DFT results

formula	space group	system	functional	remark	result	experiment
triclinic C₄₈H₂₀Cl₄	#2	at 2 GPa	r²SCAN+D3(BJ)	-	volume 9 Å3/atom	C48H20Cl4 (P-1) at ambient pressure: volume 10.75 Å³/atom (200 K, diffraction)
cubic InBi	#225	-	r²SCAN	without LO-TO splitting	highest Γ-point phonon frequency 90 cm-1	-
Cu2Se	P-3m1	-	optPBE-vdW	-	density of states within about 0.2 eV of the Fermi energy 0.488 states/eV per atom; elastic stiffness c11 114.7 GPa; elastic stiffness c12 66.66 GPa; elastic stiffness c13 59.66 GPa; elastic stiffness c33 85.66 GPa; elastic stiffness c44 8.00 GPa	-
hexagonal BaRh₃Zn₂	#191	-3.6% biaxial strain in the (0001) plane, other dimensions held	LDA	-	energy relative to the unstrained structure 48.02 meV per atom; mean in-plane stress σ_∥ (positive = tensile) -13.51 GPa	-